{"formula": "layered α-LiAlO₂", "case": "+1% biaxial strain parallel to (11-20), zero out-of-plane strain", "xc": "DFT-PBE", "theoretical band gap Eg [eV]": 6.60}
{"formula": "CsCl-type CsI", "case": "under 4.5 GPa pressure", "xc": "GW (G0W0@LDA)", "theoretical band gap Eg [eV]": 5.59, "expt.": "CsI (Pm-3m) at ambient pressure: band gap = 6.2 eV"}
{"formula": "γ-WO₃", "xc": "DFT-PBEsol", "theoretical band gap Eg [eV]": 1.34, "expt.": "band gap = 2.7 eV (indirect)"}
{"formula": "Ba1 Hg2 P2", "sg": "P-3m1, #164", "xc": "DFT (LDA)", "theoretical band gap Eg [eV]": 0.00}
{"formula": "rhombohedral WS₂", "case": "[11-20] axis strained by +1.6%, remaining dimensions unchanged", "xc": "HSE06@PBE", "theoretical band gap Eg [eV]": 1.35, "expt.": "unstrained WS2 (3R, R3m): optical gap = 2.07 eV"}
{"formula": "Bi4 S1 Se3 Te2", "case": "sheet", "xc": "PBE0@PBE", "theoretical band gap Eg [eV]": 1.87}
{"formula": "Ag1 Ba1 Cu1 O5 Y1", "sg": "P4mm, #99", "case": "ε_biax = -0.5% in the (001) plane", "xc": "SCAN", "theoretical band gap Eg [eV]": 0.00}
{"formula": "brucite-type H₂CoO₂", "xc": "DFT-HSE06", "theoretical band gap Eg [eV]": 0.00}
{"formula": "LiBO2", "sg": "P21/c", "case": "at 2 GPa", "xc": "HSE06@PBE", "theoretical band gap Eg [eV]": 7.95, "expt.": "LiBO2 (P21/c) at ambient pressure: optical gap = 7.56 eV (vacuum-UV transmission cutoff)"}
{"formula": "As5 Ga3 In2", "sg": "C2, #5", "case": "-1.2% uniaxial deformation along [100]", "xc": "DFT-PBEsol", "theoretical band gap Eg [eV]": 0.00, "expt.": "Ga0.6In0.4As (alloy, F-43m): band gap = 0.9 eV (polycrystal, direct, n-type, extrapolated to 0 K, optical absorption)"}
{"formula": "CaSe2", "sg": "I4/mmm", "case": "+3% uniaxial strain along [001], other dimensions held", "xc": "DFT (LDA)", "theoretical band gap Eg [eV]": 0.00}
{"formula": "N11 Sc3 Si6", "sg": "P4bm, #100", "xc": "DFT (LDA)", "theoretical band gap Eg [eV]": 2.33}
{"formula": "Cs3AuS", "sg": "P63/mmc", "xc": "DFT-PBE", "theoretical band gap Eg [eV]": 1.81}
{"formula": "Cu2 In1 O4 Rb1", "sg": "Amm2, #38", "case": "in the unit cell of KInCu₂O₄", "xc": "DFT-PBEsol", "theoretical band gap Eg [eV]": 0.00}
{"formula": "Al1 Ga1 O3", "sg": "Cm, #8", "case": "+1% biaxial strain parallel to (001), zero out-of-plane strain", "xc": "HSE06@PBE", "theoretical band gap Eg [eV]": 4.60, "expt.": "Al1 Ga1 O3 (alloy, R-3c): band gap = 6.45 eV (film, XPS energy-loss onset)"}
{"formula": "zinc blende ZnO", "xc": "GW (G0W0@PBE)", "theoretical band gap Eg [eV]": 1.67, "expt.": "band gap = 3.27 eV (zinc blende)"}
{"formula": "Al1 As6 In5", "sg": "Cm, #8", "xc": "PBE+D3(BJ)", "remark": "doubtful: so small a gap may close between the k-points", "theoretical band gap Eg [eV]": 0.06}
{"formula": "RbTeSeO6", "sg": "Imma", "xc": "rev-vdW-DF2", "theoretical band gap Eg [eV]": 0.00}
{"formula": "Ba2 In1 Nb1 O6", "sg": "P4/mmm, #123", "xc": "HSE06@PBE", "theoretical band gap Eg [eV]": 1.99}
{"formula": "Cl6 Cs2 Ge1 Sn1", "sg": "P4/mmm, #123", "xc": "DFT-PBEsol", "theoretical band gap Eg [eV]": 0.21}
{"formula": "Ge1 Si1 Ti1 V1", "sg": "Pmm2, #25", "case": "ε_biax = +2.4% in the (001) plane", "xc": "DFT (LDA)", "theoretical band gap Eg [eV]": 0.00}
{"formula": "ZrSnO4", "sg": "Cmmm", "case": "on the lattice of GeSnO4", "xc": "HSEsol", "theoretical band gap Eg [eV]": 4.56}
{"formula": "As1 Ga1 In1 P1", "sg": "Pmm2, #25", "case": "-1.2% uniaxial deformation along [010]", "xc": "PBE0", "theoretical band gap Eg [eV]": 1.60}
{"formula": "S1 Se1 Zr1", "case": "sheet", "xc": "DFT-HSE06", "theoretical band gap Eg [eV]": 1.33}
{"formula": "Hf3 O8 Zr1", "sg": "P-4m2, #115", "case": "ε_biax = +0.8% in the (100) plane", "xc": "PBE0@PBE", "theoretical band gap Eg [eV]": 7.07}
{"formula": "ScPb2TaO6", "sg": "Pmm2", "case": "-1% uniaxial strain along [001]", "xc": "DFT-r2SCAN", "theoretical band gap Eg [eV]": 2.95}
{"formula": "Al1 Ga1 In1 N3", "sg": "P3m1, #156", "case": "[11-20] axis strained by +3.6%, remaining dimensions unchanged", "xc": "HSE06@PBE", "theoretical band gap Eg [eV]": 1.74}
{"formula": "tetragonal SrMoO₄", "case": "+1.5% shear deformation between [001] and [110]", "xc": "HSEsol", "theoretical band gap Eg [eV]": 5.14}
{"formula": "As1 Hg2 Mg1 P1", "sg": "P3m1, #156", "xc": "DFT-PBE", "theoretical band gap Eg [eV]": 0.00}
{"formula": "half-Heusler TiPtGe", "sg": "F-43m", "xc": "GW (G0W0@PBE)", "theoretical band gap Eg [eV]": 1.28}
{"formula": "Zr3Si3N8", "sg": "P-6", "xc": "HSE06@PBE", "theoretical band gap Eg [eV]": 3.29}
{"formula": "Ag1 H4 O4 Sb1", "sg": "P2/m, #10", "case": "in the unit cell of AgH₄AsO₄", "xc": "HSE06@PBE", "theoretical band gap Eg [eV]": 2.38}